crystal, space group, method, remark, theoretical energy gap [eV], observed
GdSeI, Pmmn, r2SCAN+D3, -, 2.46, -
Zr3N2Se2Br2, R-3m, HSE06 hybrid DFT, -, 0.79, -
Sm2O3, P-3m1, HSE06 hybrid DFT, 4f levels left out, 5.41, "Sm2O3 (cubic, Ia-3): band gap 5.0 eV"
KCu2Au3, P6/mmm, r2SCAN meta-GGA, -, 0.00, -
Ca2LaO2(AsO4), Cmc21, r2SCAN meta-GGA, -, 3.59, -
CaBeGe, P6_3/mmc, r2SCAN meta-GGA, -, 0.00, -
NaB5C, P4/mmm, r2SCAN meta-GGA, -, 0.17, -
KBiPt2O6, Cm, r2SCAN+rVV10, -, 1.10, -
CaGe2Cl4, R-3m, HSEsol, -, 1.09, -
Hg3MnTe4, P-43m, HSE06 hybrid DFT, -, 0.76, -
PaO, Fm-3m, r2SCAN meta-GGA, -, 0.00, -
CsEuCl3, Pnma, r2SCAN+rVV10, -, 1.31, "CsEuCl3 (P4/mbm): optical gap 2.91 eV (powder, diffuse reflectance)"
beta-InSe, P6_3/mmc, HSE06 hybrid DFT, -, 1.08, "band gap 1.34 eV (as the energy of the lowest free exciton, at 17 K, by optical absorption, on a single crystal)"
CaMn2Cl6, Pnnm, r2SCAN+U, -, 4.52, -
Zr5Sn2Te2S10, Cm, HSE06 hybrid DFT, -, 0.99, -
LiLaS2, Pna2_1, HSE06 hybrid DFT, -, 3.06, -
Mn2Fe7Co8B2, Cmmm, DFT (PBE), -, 0.00, -
LiBF4, P3_121, HSE06 hybrid DFT, -, 10.86, -
Rh3Te4, C2/m, DFT (PBE), -, 0.00, "band gap 0 eV (Cr3S4 type, metallic, no gap)"
CoSbS, P2_13, HSE06 hybrid DFT, -, 1.40, "CoSbS (pararammelsbergite type, Pbca): band gap 0.5 eV (thermal gap, from data above 600 K, resistivity vs temperature)"
LuRuO4, P2/c, r2SCAN meta-GGA, -, 1.15, -
ZrTa2Ni9, I4/mmm, r2SCAN meta-GGA, -, 0.00, -
Hg4F9, R-3m, HSE06 hybrid DFT, -, 2.10, -
Na2CdSe2, Iba2, HSE06 hybrid DFT, -, 2.34, -
BaCuSb, P63/mmc, r2SCANh, -, 0.34, -
Ba2CoO3, Cmcm, r2SCAN+U, -, 2.07, -
K2CoH7, P-42m, HSE06 hybrid DFT, -, 3.35, -
Sc2NiIr5B2, P4/mbm, r2SCAN meta-GGA, -, 0.00, -
Hg3Xe, P6_3/mmc, HSE06+D3, -, 1.70, -
CuFeBr4, P-42c, r2SCAN meta-GGA, -, 0.79, -
Na2Be4SiP2, I4/mmm, r2SCAN+rVV10, -, 0.34, -
CF-type CaAl2O4, -, DD-r2SCANH, -, 8.44, -